Computed values

1. tetragonal Zn4Se2TeS (I-42m, No. 121): SevenNet-l3i5 (machine-learned potential) bulk elastic modulus 58 GPa
2. orthorhombic GaAlAsSb (Pmm2, No. 25): PET-OMat-S (machine-learned potential) bulk elastic modulus 53 GPa
3. rhombohedral Zr2BC (R-3m, No. 166): PET-OMat-S (machine-learned potential) bulk elastic modulus 181 GPa
4. monoclinic In4TeSSe2 (Cm, No. 8): PBE+D3(BJ) bulk elastic modulus 26 GPa
5. monoclinic Ga3Al2PAs4 (Cm, No. 8): PET-OMAD-S (machine-learned potential) bulk elastic modulus 68 GPa
6. tetragonal intermetallic TaVRu2 (P4/mmm, No. 123): PET-MAD-S 1.6 (machine-learned potential) bulk elastic modulus 201 GPa
7. zinc-blende GaAs (F-43m): DFT (PBEsol) bulk elastic modulus 69 GPa; vs lab value: bulk modulus 75.5 GPa (zincblende, 300 K)
8. monoclinic InGaS3 (indium gallium sulfide) (Cm, No. 8): PET-OMAD-S (machine-learned potential) bulk elastic modulus 58 GPa
9. monoclinic HfTa2Mo2C5 (hafnium tantalum molybdenum carbide) (C2/m, No. 12): DFT (PBE) bulk elastic modulus 297 GPa
10. rhombohedral Hf4TiN5 (hafnium titanium nitride) (R-3m, No. 166): PET-OMat-S (machine-learned potential) bulk elastic modulus 250 GPa
11. rhombohedral Na2Li2Ta3NbO12 (R3, No. 146): MACE-MPA-0 (machine-learned potential) bulk elastic modulus 101 GPa
12. zincblende SiGe (F-43m, No. 216): DFT (PBEsol) bulk elastic modulus 81 GPa
13. tetragonal Si5GeC2 (P-42m, No. 111): PET-OMAD-S (machine-learned potential) bulk elastic modulus 127 GPa
14. Fe2Co3Ag3 (P4mm): EAM (force field) bulk elastic modulus 138 GPa
15. orthorhombic intermetallic TiTaWMo (Cmm2, No. 35): EAM (force field) bulk elastic modulus 201 GPa
16. TaW2C3 (P-6m2): PET-OMat-S (machine-learned potential) bulk elastic modulus 343 GPa
17. Pt2GeSi (P21/m): SevenNet-0 (machine-learned potential) bulk elastic modulus 120 GPa
18. orthorhombic intermetallic FeCoPdNi (Pmmm, No. 47): PET-OMat-S (machine-learned potential) bulk elastic modulus 179 GPa
19. La4S3Se3 (Pmc21): PBE+D3(BJ) bulk elastic modulus 68 GPa
20. monoclinic Co5Ge2Si3 (C2/m, No. 12): PET-OMat-S (machine-learned potential) bulk elastic modulus 158 GPa
21. tetragonal Pb2Sn2Te3Se (I4/mmm, No. 139): PET-OMat-S (machine-learned potential) bulk elastic modulus 41 GPa
22. Ge4SnSiN8 (Pm): MACE-MPA-0 (machine-learned potential) bulk elastic modulus 154 GPa
23. monoclinic Sn3SiO8 (P2/m, No. 10): rigid-ion Morse (force field) bulk elastic modulus 232 GPa
24. trigonal ScInGaN3 (scandium indium gallium nitride) (P3m1, No. 156): DFT (PBEsol) bulk elastic modulus 203 GPa
25. cubic Hg4TeSe3 (P-43m, No. 215): DFT (PBE) bulk elastic modulus 40 GPa
26. monoclinic YNbO4 (yttrium niobium oxide) (P2/c, No. 13): DFT (PBEsol) bulk elastic modulus 161 GPa
27. rocksalt ScN (Fm-3m, No. 225): DFT (PBE) bulk elastic modulus 199 GPa; vs lab value: bulk modulus 221 GPa (powder, synchrotron XRD in a diamond anvil cell to 53.9 GPa)
28. monoclinic Ga5AlN3As3 (Pm, No. 6): DFT (PBEsol) bulk elastic modulus 106 GPa
29. monoclinic Ti3IrSi4 (titanium iridium silicide) (Pm, No. 6): SevenNet-l3i5 (machine-learned potential) bulk elastic modulus 172 GPa
30. tetragonal intermetallic Mn2PdNi (P4/mmm, No. 123): PET-OMat-S (machine-learned potential) bulk elastic modulus 132 GPa
31. rhombohedral Cs2CdS2O6 (R-3m, No. 166): DFT (PBEsol) bulk elastic modulus 36 GPa
32. cubic Sr3CdF8 (strontium cadmium fluoride) (Pm-3m, No. 221): DFT (PBEsol) bulk elastic modulus 81 GPa